DFT results

CdZn<sub>2</sub>Te<sub>3</sub> in Cc, #9 was studied in DD-RSH-CAM with spin-orbit coupling, where its calculated energy gap equals 2.08 eV.
Sr3TaAs3O in Pnma was studied in r2SCAN+rVV10, where its calculated energy gap equals 1.55 eV.
Within HSE, Ag<sub>2</sub>CdSiS<sub>4</sub> in Pc, #7 is found to have a calculated energy gap of 2.61 eV. Experimentally, Ag2CdSiS4 (Pmn21) has a band gap of 2.56 eV (powder, diffuse reflectance).
Within an optimally tuned hybrid with spin-orbit coupling, SrAuO<sub>2</sub> in C2/m, #12 is found to have a calculated energy gap of 3.14 eV.
La<sub>2</sub>ZnBi<sub>4</sub> in P-4m2, #115 was studied in r2SCAN+rVV10, where its calculated energy gap equals 0.00 eV.
SrLaMgTaO<sub>6</sub> in P2<sub>1</sub>, #4 was studied in HSE, where its calculated energy gap equals 5.88 eV.
Within r²SCAN, Ba<sub>3</sub>Sc<sub>2</sub>Cr<sub>2</sub>As<sub>2</sub>O<sub>5</sub> in I4/mmm, #139 is found to have a calculated energy gap of 0.00 eV.
Within an optimally tuned hybrid with spin-orbit coupling, Bi<sub>4</sub>Ta<sub>2</sub>O<sub>11</sub> in P-1, #2 is found to have a calculated energy gap of 4.08 eV.